Simulation summary

triclinic Bi₇O₄(PO₄)₄ (P1̄, #2); DFT (r2SCAN); E_f: -1.9 eV per atom
I41md NbP(001) on C2/m CoGe(110); r²SCAN+rVV10 (remark: the work of separation and contact potential missed their lab checks); work of separation: 2.86 J/m^2; closest atomic contact across the interface: 2.10 Å; V_CPD: -0.30 eV
monoclinic Ti₃Ta₂Co₂ (C2/m, #12); DFT (r2SCAN); mean spins by Hirshfeld partitioning (Co): 0.53 μB
orthorhombic Mg₂Pd₃Hg (Cmmm, #65); DFT (r2SCAN); magnitude of the Hg quadrupole coupling constant: 62.9 MHz; highest zero-field quadrupole resonance frequency of the Hg nuclei: 32.5 MHz
monoclinic Ba₄PtI₄ (C2/m, #12); r²SCAN+rVV10; total magnetic moment per atom: 0.0 μB/atom
orthorhombic FePd₄Cu (Cmmm, #65); r²SCAN+SOC; orbital moment of Fe for a-axis magnetisation: 0.058 Bohr magnetons; orbital contribution to the Fe magnetic moment with spins oriented along the c axis: 0.056 Bohr magnetons
hexagonal ZrIrSn (P6̄2c, #190); MS2; cell volume per atom: 19 Å³ per atom [measured: ZrIrSn (P-62m): volume 18.88 Å³/atom (diffraction)]
orthorhombic Ti₂Co₂Sn (Cmmm, #65); r²SCAN+SOC; magnetic anisotropy constant K: 0.21 MJ/m³; magnetocrystalline anisotropy energy: 0.051 meV per magnetic atom